VCo3 (P63/mmc): theory against experiment

### Lattice constant c
| source | value | notes |
|---|---|---|
| measured | 12.27 Å | diffraction |
| revPBE | 12.19 Å | calculated |
| r2SCAN | 12.13 Å | calculated |
| PBEsol | 11.97 Å | calculated |
| PBE | 12.13 Å | calculated |
| HSE06 | 12.75 Å | calculated |
| vdW-DF3-opt2 | 12.03 Å | calculated |
| HSEsol | 12.76 Å | calculated |
| BLYP | 12.28 Å | calculated |
| AM05 | 11.96 Å | calculated |
| PBE0 | 12.88 Å | calculated |
| revPBE+D3 | 11.96 Å | calculated |
| LDA | 11.85 Å | calculated |
| OFR2 | 11.98 Å | calculated |
| r2SCAN+D4 | 12.1 Å | calculated |

### Lattice constant a
| source | value | notes |
|---|---|---|
| measured | 5.032 Å | diffraction |
| r2SCAN | 4.974 Å | calculated |
| vdW-DF-cx | 4.917 Å | calculated |
| PBEsol | 4.909 Å | calculated |
| PBE | 4.975 Å | calculated |
| vdW-DF3-opt2 | 4.936 Å | calculated |
| HSE06 | 5.248 Å | calculated |
| r2SCAN+D4 | 4.964 Å | calculated |
| OFR2 | 4.914 Å | calculated |
| B3LYP | 5.223 Å | calculated |
| revPBE | 5.002 Å | calculated |
| PBE+D3 | 4.924 Å | calculated |
| PBE0 | 5.196 Å | calculated |
| HSEsol | 5.064 Å | calculated |
| LDA | 4.862 Å | calculated |